DFT results

With HSE06, we obtain for HgMgSe2 (Pmc21) a lowest optical phonon frequency at Γ (imaginary shown as negative) of 23.87 cm^-1. With PET-OMAD-S (machine-learned potential), we obtain for Y2ZrN3 (P-3m1) (external pressure of 12 GPa) (remark: without LO-TO splitting) a highest phonon wavenumber at q = 0 (without LO–TO splitting) of 564 cm^-1. Calculations on Zr3Ti3Ge2As (P-62m) (+2% biaxial (0001) strain at constant perpendicular cell length) with PET-MAD-S 1.6 (machine-learned potential) yield a ΔE vs. the undeformed cell of 11.93 meV per atom and an average of the two in-plane principal stresses (tension taken as positive) of 5.111 GPa. With r2SCAN, we obtain for LaYSeP (R3m) a D_calc of 5.449 g/cc, a mean nearest-neighbour distance of 2.885 Å, a unit-cell parameter a of 4.147 Å, a c-axis length of 20.74 Å and an avg. NN distance at the P site (6 neighbors) of 2.880 Å. Calculations on lithium indium disulfide (I41/amd) with PBEsol (remark: doubtful) yield a directionally averaged hole effective mass (harmonic mean) of 0.651 mₑ. With LDA, we obtain for SrMgZn5 (I-4m2) (using the SrMgAu5 cell parameters) a DOS within ~0.2 eV of EF of 0.356 states/eV per atom. Calculations on Sn3InO (Pm-3m) (ε_biax = -2% in the (001) plane) with GAM yield a DOS within ~0.2 eV of EF of 0.412 states/eV per atom and an average of the two in-plane principal stresses (tension taken as positive) of -2.223 GPa. Calculations on CdSiP2 (I-42d) (+3.6% uniaxial strain along [110]) with r²SCAN+D4 yield an orientationally averaged electronic relative permittivity εr,∞ of 9.698 and a n_avg (long-wavelength limit, mean over directions) of 3.114. When unstrained CdSiP2 (I-42d) is measured, the refractive index is 3.16 (at 1067 nm, in the basal plane, quoted index for the OPO signal beam). With SevenNet-0 (machine-learned potential), we obtain for In3NAs2 (P3m1) (-3% [0001] uniaxial strain) a cell volume per atom of 24.2 Å3/atom. With PBEsol, we obtain for Tl4PI (R-3m) (using the Cs4PI cell parameters) (remark: without LO-TO splitting) a highest phonon wavenumber at q = 0 (without LO–TO splitting) of 159 cm^-1. With r2SCAN, we obtain for SrRu2S4O2 (C2) a unit-cell parameter a of 5.840 Å, a length of lattice vector b of 10.19 Å, a c-axis length of 5.744 Å, a D_calc of 4.387 g/cc, a mean nearest-neighbour distance of 2.160 Å and a lattice angle β of the conventional cell of 94.73 degrees. With WC, we obtain for SrGaH5 (F-43m) a calculated min. direct gap of 2.697 eV.